Simulation summary

DFT-PBEsol gives tetragonal TaCoAl2 [I-4m2] a volume of 14.1 Å³ per atom.
MACE-MPA-0 (machine-learned potential) predicts that trigonal MnCoNi [P3m1] has a volume of 10.9 Å³ per atom.
PBE+D3(BJ) predicts that GaAlAsSb [P3m1] (-2% biaxial strain in the (0001) plane) has a volume of 24.9 Å³ per atom.
DFT (r2SCAN) predicts that M'-lutetium tantalate [P2/c] (+1% axial strain in the [010] direction) has a volume of 12.0 Å³ per atom. In experiments on unstrained LuTaO4 (P2/c), the volume is 11.92 Å³/atom (diffraction).
DFT (LDA) gives SrNbO2Te [P4/mmm] a volume of 18.8 Å³ per atom.
DFT-PBE gives rhombohedral Ga2NAs [R3m] (+1.5% axial strain in the [1-100] direction) a volume of 17.5 Å³ per atom.
DFT-PBE predicts that L12 TaCo3 [Pm-3m] (at a pressure of 1.5 GPa) has a volume of 12.0 Å³ per atom. Measurements on TaCo3 (Pm-3m) at ambient pressure find a volume of 12.36 Å³/atom (diffraction).
DFT-PBEsol predicts that trigonal ordered In0.5Sc0.5N [P3m1] (at a pressure of 3 GPa) has a volume of 14.5 Å³ per atom.